Computed values

[PET-OMat-S (machine-learned potential)] Zr2NbRu3Si3 (Amm2): lowest optical phonon at the zone centre (negative if imaginary) = 90.79 cm⁻¹
[LDA] Sc2InAlN4 (Cmmm): energy of formation = -1.51 eV per atom
[PET-OMAD-S (machine-learned potential)] In2Ga5As7 (R3m), (0001) biaxial strain, ε = +2%: energy relative to the unstrained cell = 7.251 meV/atom, mean in-plane stress, positive in tension = 2.361 GPa
[MACE-MPA-0 (machine-learned potential)] lithium chloride (P6_3mc), (0001) biaxial strain, ε = -2.4%: energy relative to the unstrained cell = 3.371 meV/atom, mean in-plane stress, positive in tension = -1.073 GPa
[PET-OMat-S (machine-learned potential)] WMoO6 (Pmm2), -1.5% uniaxial strain along [100]: volume = 14.2 Å³ per atom
[PBEsol] Fe9PtPdNi (Amm2): volume = 11.9 Å³ per atom
[PBEsol] TaHf2NbGe4 (Pmmm): lattice constant a = 3.748 Å, lattice constant b = 4.825 Å, lattice constant c = 7.655 Å, density = 11.05 g/cm³, mean distance to the nearest neighbour = 2.662 Å, shortest distance from Ge to its first shell of neighbours = 2.644 Å
[GFN1-xTB (tight binding)] SnGe7Si4 (P3m1), +2% biaxial strain in the (0001) plane: energy relative to the unstrained cell = 7.866 meV/atom, mean in-plane stress, positive in tension = 2.560 GPa
[rev-vdW-DF2] WMoTe4 (P-6m2): volume = 25.4 Å³ per atom
[PET-OMat-S+D3(BJ) (machine-learned potential)] CuBiSCl2 (Cmcm), under uniaxial strain of +1% in the [100] direction: volume = 21.2 Å³ per atom [experiment: unstrained CuBiSCl2 (Cmcm): volume 21.81 Å³/atom (diffraction)]
[PBEsol] PbPN3 (Amm2): density = 6.301 g/cm³, mean distance to the nearest neighbour = 1.749 Å, lattice constant a = 3.089 Å, lattice constant b = 5.663 Å, lattice constant c = 8.443 Å, mean distance from the Pb site to its 5 nearest neighbours = 2.170 Å
[GW (G0W0@LDA)] Mo2S2SeTe (P3m1), (0001) biaxial strain, ε = -1.5% (remark: doubtful): theoretical band gap = 0.89 eV
[PBEsol] Cd2SeTe (R-3m): density of states within about 0.2 eV of the Fermi level = 0.324 states/eV per atom, mean Fermi velocity = 4.699 10⁵ m/s
[HSE06] β-trisilicon tetranitride: theoretical smallest direct gap = 6.008 eV [experiment: Si3N4 (γ, spinel, Fd-3m): band gap 5.05 eV (direct)]
[PET-MAD-S 1.6+D3(BJ) (machine-learned potential)] Na2SrSnO4 (P-6m2), under uniaxial strain of +0.8% in the [0001] direction: energy relative to the unstrained cell = 0.508 meV/atom, uniaxial stress, positive in tension = 1.238 GPa
[r2SCAN] W5Ir (Cmmm), under 7.5 GPa: density of states within about 0.2 eV of the Fermi level = 0.769 states/eV per atom
[r2SCAN+rVV10] GeC (Imm2) (remark: doubtful: it includes the strain energy of another functional's geometry): energy of formation = 0.79 eV per atom
[MACE-MPA-0 (machine-learned potential)] Li2CaSi2O6 (R-3): shear modulus (Hill average) = 12.70 GPa, Young's modulus (Hill average) = 34.09 GPa, elastic constant C11 = 121.3 GPa, elastic constant C12 = 47.44 GPa, elastic constant C13 = 2.16 GPa, elastic constant C33 = 41.44 GPa
[r2SCAN] CdZn4SeTe4 (R-3m): energy of formation = -0.29 eV per atom
[r2SCAN+D3(BJ)-ATM] SrSnS2 (P2_1/c): energy of formation = -1.57 eV per atom
[PBE] Cu2Al2Se3Te (C2), under uniaxial strain of +0.8% in the [100] direction: mean electron mass = 0.11 electron masses
[PBEsol] CoFe (Amm2): net moment = 2.14 μB per atom [experiment: CoFe (ordered CsCl type, Pm-3m): saturation moment per atom 2.5 μB (298 K, atomically ordered, approximate value)]
[PBE] HfZrO4 (Pc), -1.5% biaxial strain in the (001) plane: mean electron mass = 1.67 electron masses
[mBJ] ZrHfPtSe6 (R3): mean electron mass = 0.79 electron masses
[PBEsol] Ta3SbO10 (Pmm2), +1.2% uniaxial strain along [001]: mean electron mass = 0.62 electron masses
[Tersoff (force field)] zinc blende beryllium monoxide, (111) biaxial strain, ε = -1.6%: energy relative to the unstrained cell = 6.677 meV/atom, mean in-plane stress, positive in tension = -9.264 GPa
[revPBE] Al5PAs3Sb (Cm) (remark: doubtful): mean electron mass = 0.33 electron masses
[PBE] Cu3Ag3Sn2 (Pmm2): density of states within about 0.2 eV of the Fermi level = 0.268 states/eV per atom
[PBEsol] α-cristobalite silicon(IV) oxide (P4_12_12), uniaxial ε_[100] = +2.4%, ε⊥ = 0: hole mass (harmonic mean over directions) = 1.708 m_e, energy relative to the unstrained cell = 1.043 meV/atom, uniaxial stress, positive in tension = 1.235 GPa
[MACE-MPA-0 (machine-learned potential)] Sr2HfZrO6 (Pmm2): lowest optical phonon at the zone centre (negative if imaginary) = 44.55 cm⁻¹
[MACE-MPA-0 (machine-learned potential)] CdMn2Te3 (P3m1), under uniaxial strain of +1% in the [0001] direction: energy relative to the unstrained cell = 0.284 meV/atom, uniaxial stress, positive in tension = 0.362 GPa
[PBEsol] WC-type tungsten mononitride, under uniaxial strain of +0.8% in the [1-100] direction: density of states within about 0.2 eV of the Fermi level = 0.517 states/eV per atom, mean Fermi velocity = 7.001 10⁵ m/s